| formula | symmetry | method | volume [Å^3/atom] | measured |
|---|---|---|---|---|
| brookite TiO2 | Pbca | DFT (PBE) | 11.0 | volume = 10.72 Å³/atom (diffraction) |